compound; space group; system; method; remark; result; measured
orthorhombic AgZnGaSe₃; C222₁, orthorhombic; temperature: 900, bands: hse06, carriers: electrons, doping: 19; perturbation theory (r2SCAN); -; electronic permittivity, as AMSET was given it 7.4; -
orthorhombic BaY₂O₄; Pnma, orthorhombic; -; r²SCAN; -; "density 5.77 g/cm³; energy above competing phases -29 meV/atom; cohesive energy 6.67 eV/atom"; -
tetragonal Ti₂CN; P4/mmm, tetragonal; -; linear response in r2SCAN; -; electron-phonon coupling λ 0.49; -
HfGaGe; Cmcm; -; r²SCAN; -; "spin polarisation of the current, negative for the minority spin 0.00 %; lowest plasma frequency of any direction 4.12 eV; highest plasma frequency of any direction 5.71 eV; resistivity times mean free path 14.0 10⁻¹⁶ Ω m²; resistivity times mean free path, along the best axis 11.2 10⁻¹⁶ Ω m²; resistivity times mean free path, along the worst axis 20.0 10⁻¹⁶ Ω m²"; -
zircon-type TaBO₄; -; temperature: 300; HSE; -; "lattice thermal conductivity in its best direction at 300 K by the Boltzmann equation in HSE06 55.93 W/(m K); mean lattice thermal conductivity with one isotope of each element at 300 K by the Boltzmann equation in HSE06 48.67 W/(m K); share of the heat-carrying phonons' scattering that is by four-phonon collisions at 300 K by the Boltzmann equation in HSE06 2.2 %; free path beyond which half of the heat is carried at 300 K by the Boltzmann equation in HSE06 195.8 nm; lattice thermal conductivity along a at 300 K by the Boltzmann equation in HSE06 44.78 W/(m K); lattice thermal conductivity along b at 300 K by the Boltzmann equation in HSE06 44.78 W/(m K)"; -
orthorhombic TiSnO₄; Cmmm, orthorhombic; -; r2SCAN+rVV10; -; bulk modulus 226 GPa; -
rock-salt SnC; -; -; r2SCAN+rVV10; -; net moment 0.00 μB per atom; -
pyrochlore Gd₂Sn₂O₇; -; -; r²SCAN; -; "largest atomic moment 6.85 μB; magnetisation 0.00 T; lead of parallel spins over the best other order -3 meV per magnetic atom"; ordered moment 6 μB (pyrochlore, for Gd, 0.1 K, powder neutron diffraction)
SrLaFeSnO6; P21; -; r2SCAN+U; -; net moment 0.00 μB per atom; -
monoclinic Ca₂MnTiO₆; P2₁/c, monoclinic; -; r2SCAN+U; -; "shear modulus 114 GPa; Young's modulus 287 GPa"; -
Ti4Fe; I4/m; (210) surface; r²SCAN; -; work function 3.83 eV; -
orthorhombic Al₄CO₄; Cmc2₁, orthorhombic; -; r2SCAN+rVV10; -; "density 2.76 g/cm³; energy above competing phases 26 meV/atom; cohesive energy 6.31 eV/atom"; -
orthorhombic SrMg₄Ni; Pmma, orthorhombic; -; r²SCAN; -; calculated band gap 0.00 eV; -
monoclinic HfO₂; -; -; r2SCAN+U; -; "shear modulus 103 GPa; Young's modulus 265 GPa"; shear modulus 109.2 GPa (powder, sonic resonance at room temperature), Young's modulus 240 GPa (monoclinic, 298 K)
monoclinic Ho₂O₃; C2/m, monoclinic; -; Boltzmann equation in the hybrid HSE06; -; "share of the lattice thermal conductivity that is tunnelling between modes at 300 K by the Boltzmann equation in HSE06 11.97 %; ratio of the best direction's lattice thermal conductivity to the worst's at 300 K by the Boltzmann equation in HSE06 1.40; lattice thermal conductivity in HSE06 at 300 K in the worst direction 3.49 W/(m K); mean width of the phonons, as a share of their frequency, at 300 K by the Boltzmann equation in HSE06 3.85 %; mean lattice thermal conductivity at 300 K by the Boltzmann equation in HSE06 4.05 W/(m K)"; -
monoclinic Mg(IO₃)₂·H₂O(1 0 0); P2₁/c, monoclinic; -; r²SCAN; perhaps lowered by a distortion; surface energy 0.38 J/m²; -
Cu2CdGeSe2S2; Pmn21; -; r²SCAN; -; volume 21.4 Å³ per atom; -
trigonal CaAlGe₂; P-3m1, trigonal; -; r2SCAN, from the optical spectrum; -; plasma energy of the free electrons 1.51 eV; -
cubic Li₂NiGa; F-43m, cubic; compare: mixture; RPBE against the same mixture relaxed again; -; energy in RPBE above the mixture of its competing phases -6 meV per atom; -
SiTeS; C2/m; -; HSE; -; net moment 0.00 μB per atom; -
beta-HgB₄O₇; -; temperature: 300, mass of: Hg, mass: 118.7; Boltzmann equation in r2SCAN, with Hg's mass set to 118.7; -; "mean lattice thermal conductivity at 300 K by the Boltzmann equation in r2SCAN, with one element's mass changed 6.48 W/(m K); lattice thermal conductivity in its best direction at 300 K by the Boltzmann equation in r2SCAN, with one element's mass changed 8.27 W/(m K); lattice thermal conductivity in its worst direction at 300 K by the Boltzmann equation in r2SCAN, with one element's mass changed 3.91 W/(m K); ratio of the best direction's lattice thermal conductivity to the worst's at 300 K by the Boltzmann equation in r2SCAN, with one element's mass changed 2.11; mean lattice thermal conductivity with one isotope of each element at 300 K by the Boltzmann equation in r2SCAN, with one element's mass changed 6.68 W/(m K); mean width of the phonons, as a share of their frequency, at 300 K by the Boltzmann equation in r2SCAN, with one element's mass changed 1.37 %"; -
orthorhombic La₃RhSe₂; Immm, orthorhombic; spin-orbit: if heavy; isotropic Eliashberg theory in r2SCAN; -; superconducting temperature by isotropic Eliashberg theory 0.8 K; -
rhombohedral RbK₂Ag₃P₂; R-3m, rhombohedral; -; AMSET without the carriers' screening of phonons (r2SCAN's bands fitted to HSE06's, with spin-orbit coupling); -; "share of polar phonons in the pure crystal's scattering of holes at 600 K 96 %; ratio of the best axis's peak power factor with holes at 600 K by AMSET to the worst axis's at that doping 1.7; peak power factor with holes at 600 K by AMSET along the best axis 8.6 μW/(cm K²); conductivity with 10¹⁹ holes per cm³ at 600 K by AMSET 10 S/cm; mobility with 10¹⁹ holes per cm³ at 600 K by AMSET 6 cm²/(V s)"; -
Sn3O4; P21/c; (100) surface; r²SCAN; -; ionization potential 5.36 eV; -
orthorhombic Na₃CuO₂; Ibam, orthorhombic; -; HSE; -; calculated least direct gap 2.70 eV; -
orthorhombic ZnSiN₂; -; -; HSE; -; calculated least direct gap 5.21 eV; -
Ag2HgSiTe2Se2; C2; -; r2SCANh; -; net moment 0.00 μB per atom; -
monoclinic CaAl₂(PO₄)₂F₂; C2, monoclinic; -; r2SCAN+U; -; share of the heat-carrying phonons' scattering that is by four-phonon collisions at 300 K by the Boltzmann equation in r2SCAN+U 7.8 %; -
monoclinic AgAlTeS(0 1 0); Cc, monoclinic; -; r2SCAN+rVV10; -; surface energy 0.48 J/m²; -
C14 HfAl2; P63/mmc; -; r²SCAN; -; "root-mean-square Fermi velocity 3.13 10⁵ m/s; plasma frequency along a 2.06 eV; plasma frequency along b 2.06 eV; plasma frequency along c 2.29 eV"; -
cubic Pt₆AuSn; Fm-3m, cubic; -; r²SCAN; -; bulk modulus 228 GPa; -
rhombohedral ScAsO₃; R3m, rhombohedral; -; r²SCAN; -; "shear modulus 33 GPa; Young's modulus 88 GPa"; -